θ-Al2Cu in I4/mcm / r²SCAN-L / volume 14.4 A^3/atom [measured: volume = 14.96 Å³/atom (diffraction)]